InN (indium nitride) by PBEsol (remark: without LO-TO splitting) -> top zone-centre optical mode 562 cm⁻¹; vs experiment: InN (F-43m): highest zone-centre phonon = 457 cm⁻¹ (film, Raman scattering)